We ran LDA on the cesium oxide(11-20) surface in R-3m (d_slab = 4.3 Å) and found that its computed minimum direct band gap is 1.272 eV. Experiment gives bulk Cs2O (R-3m) a smallest direct gap of 2.2 eV (powder, 4.2 K, optical absorption).
We ran r²SCAN+D3(BJ) on romarchite (tin monoxide) (remark: doubtful: the gap is so narrow that the bands may be crossed or inverted) and found that its computed minimum direct band gap is 2.158 eV. As measured, it has a smallest direct gap of 2.27 eV.
We ran r2SCAN on the (110) surface of zinc-blende GaP in F-43m (5.8 Å film) and found that its computed minimum direct band gap is 1.070 eV. In the lab, bulk GaP (zincblende, F-43m) shows a smallest direct gap of 2.78 eV (300 K, at zone centre).
We ran PBE0@PBE on the InGaN2(110) surface in I-42d (d_slab = 3.4 Å) and found that its computed minimum direct band gap is 3.349 eV. Measurements on In0.5Ga0.5N (alloy, wurtzite, P63mc) find a band gap of 1.75 eV (film, 295 K, optical absorption).
When the β-zinc pyrovanadate(110) surface (d_slab = 10.1 Å) is calculated with HSE06, the computed minimum direct band gap is 3.972 eV.
We ran HSE06@PBE on the (10-10) surface of wurtzite CdSe in P63mc (7.6 Å film) and found that its computed minimum direct band gap is 2.051 eV. Measurements on bulk CdSe (α, P63mc) find a band gap of 1.74 eV (298 K).
We ran PBE0@PBE on the In3Al2GaN6(010) surface in Cm (d_slab = 10.0 Å) and found that its computed minimum direct band gap is 2.525 eV.
We ran LDA on the Mg2CdHg2S5(100) surface in I-4m2 (d_slab = 8.2 Å) (remark: doubtful: the cells may differ in a second way, such as a distortion that only some of them made, so their differences needn't come from the stated change) and found that its computed minimum direct band gap is 1.375 eV.